hcp Er: calculated and measured properties

### C11
| source | value | notes |
|---|---|---|
| optB86b-vdW | 85.4 GPa | calculated |
| PBEsol | 85.5 GPa | calculated |
| r²SCAN+rVV10 | 92.4 GPa | calculated |
| LDA | 82.1 GPa | calculated |
| revTPSS | 88.7 GPa | calculated |
| MS2 | 88.2 GPa | calculated |
| PBE | 84.6 GPa | calculated |
| r²SCAN | 90.2 GPa | calculated |
| OFR2 | 90.9 GPa | calculated |
| vdW-DF2 | 81.1 GPa | calculated |
| r²SCAN+D3 | 92.4 GPa | calculated |
| LAK | 91.7 GPa | calculated |
| rVV10 | 87 GPa | calculated |
| BLYP | 78 GPa | calculated |
| lab | 84.1 GPa | single crystal |
| lab | 83.67 GPa | hcp, 300 K |

### Lattice constant c
| source | value | notes |
|---|---|---|
| PBE | 5.558 Å | calculated |
| PBE+D3 | 5.483 Å | calculated |
| LDA | 5.365 Å | calculated |
| HSE06+D3 | 5.605 Å | calculated |
| r²SCANh | 5.744 Å | calculated |
| r²SCAN | 5.7 Å | calculated |
| AM05 | 5.477 Å | calculated |
| revPBE+D3 | 5.485 Å | calculated |
| r²SCAN+D3 | 5.649 Å | calculated |
| PBEsol | 5.679 Å | calculated |
| LAK | 5.82 Å | calculated |
| OFR2 | 5.499 Å | calculated |
| RPBE | 5.644 Å | calculated |
| revTPSS | 5.484 Å | calculated |
| lab | 5.59 Å | hcp |
| lab | 5.592 Å | hcp, 293 K |
| lab | 5.595 Å | hexagonal close-packed |
| lab | 5.587 Å | - |

### Transverse speed of sound
| source | value | notes |
|---|---|---|
| r²SCAN | 1.89 km/s | calculated |
| lab | 1810 m/s, or 1.81 km/s | - |
| lab | 1.807 km/s | 293 K |

### C12
| source | value | notes |
|---|---|---|
| vdW-DF3-opt2 | 24.7 GPa | calculated |
| revPBE+D3 | 25.1 GPa | calculated |
| LDA | 22.6 GPa | calculated |
| revTPSS | 25.6 GPa | calculated |
| r²SCAN | 30.6 GPa | calculated |
| PBE | 25.9 GPa | calculated |
| r²SCAN+D3 | 31.6 GPa | calculated |
| revPBE | 25.3 GPa | calculated |
| MS2 | 24.5 GPa | calculated |
| BLYP | 24.3 GPa | calculated |
| rVV10 | 27.9 GPa | calculated |
| rev-vdW-DF2 | 25.1 GPa | calculated |
| PBEsol | 24.4 GPa | calculated |
| AM05 | 24.4 GPa | calculated |
| lab | 29.4 GPa | single crystal |
| lab | 30.5 GPa | hcp, single crystal, 298 K |
| lab | 29.29 GPa | hcp, 300 K |
| lab | 29.26 GPa | hcp, 300 K, adiabatic |

### Band gap
| source | value | notes |
|---|---|---|
| r²SCAN | 0.00 eV | calculated |
| HISS | 0.00 eV | calculated |
| LDA+U | 0.00 eV | calculated |
| PBEsol | 0.00 eV | calculated |
| LDA | 0.00 eV | calculated |
| PBEsol+SOC | 0.00 eV | calculated |
| HSE06 | 0.00 eV | calculated |
| BEEF-vdW | 0.00 eV | calculated |
| lab | 0 eV | a metal, no gap |

### Longitudinal speed of sound
| source | value | notes |
|---|---|---|
| r²SCAN | 3.12 km/s | calculated |
| lab | 3100 m/s, or 3.1 km/s | hexagonal close-packed |
| lab | 3.08 km/s | 298 K |